When Al5C3N in #186 is calculated with GGA-PBEsol (remark: without LO-TO splitting), the ω_max(Γ) is 864 cm⁻¹. As measured, it has a highest zone-centre phonon of 855 cm⁻¹ (powder, Raman backscattering).